Calculated properties

YV5Co3 [No. 164] / r2SCAN meta-GGA / average volume per atom: 13.8 Å^3/atom
FePd2Cd [No. 123] / r2SCAN meta-GGA / ρ_calc: 10.19 g/cm³ / decomposition energy (negative if stable): 109 meV atom⁻¹ / E_coh per atom: 3.67 eV atom⁻¹ / DOS(E_F): 0.56 per eV per atom
V3W5Cu2 [No. 57] / r2SCAN meta-GGA / ρ_calc: 14.00 g/cm³ / decomposition energy (negative if stable): 26 meV atom⁻¹ / E_coh per atom: 6.21 eV atom⁻¹ / DOS(E_F): 0.46 per eV per atom
Mn4Zn4Ga [No. 139] / r2SCAN meta-GGA / formation energy from the elements: -0.11 eV atom⁻¹
PdGa [No. 221] / r2SCAN meta-GGA / magnetization M: 0.00 μB/atom
Al2Ge2O7 [No. 15] / HSE06 hybrid DFT / theoretical energy band gap: 5.62 eV
MgHfZn2 [No. 160] / r2SCAN meta-GGA / ρ_calc: 7.79 g/cm³ / decomposition energy (negative if stable): 23 meV atom⁻¹ / E_coh per atom: 2.95 eV atom⁻¹ / DOS(E_F): 0.41 per eV per atom
InSn2Te [No. 164], start: HSE06 / G₀W₀@HSE06 with spin-orbit coupling / G0W0 class margin: 0.00 eV / E_inv (G0W0, negative for inverted bands): -0.08 eV
Fe6Al5Ge [No. 10] / r2SCAN meta-GGA / average volume per atom: 12.8 Å^3/atom
Hg3ZnTe4 [No. 121] / r2SCAN+rVV10 / formation energy from the elements: -0.25 eV atom⁻¹
Ag4RuO5 [P4/mbm] / r2SCAN meta-GGA / average volume per atom: 13.8 Å^3/atom
BiAlRuTe5 [No. 164] / r2SCAN+rVV10 (remark: the magnetic order is undecided) / magnetization M: 0.01 μB/atom
Mn24Pd5 [No. 5] / r2SCAN meta-GGA / theoretical energy band gap: 0.00 eV
CaMnN2 [No. 14], double counting: following, bands: pbesol, kelvin: 600 / PBEsol+DMFT at 600 K, paramagnetic / paramagnetic DMFT band gap: 0.0 eV / long-time local moment from DMFT: 1.13 μ_B / instantaneous on-site magnetic moment m_inst (DMFT): 2.22 μ_B
BaCO3 [P-6c2] / r2SCAN meta-GGA / electronic dielectric permittivity ε_el (r2SCAN meta-GGA): 2.45
trititanium pentoxide [No. 15] / r2SCAN+U / average volume per atom: 13.0 Å^3/atom [experiment: Ti3O5 (Cmcm): volume = 10.77 Å³/atom (diffraction)]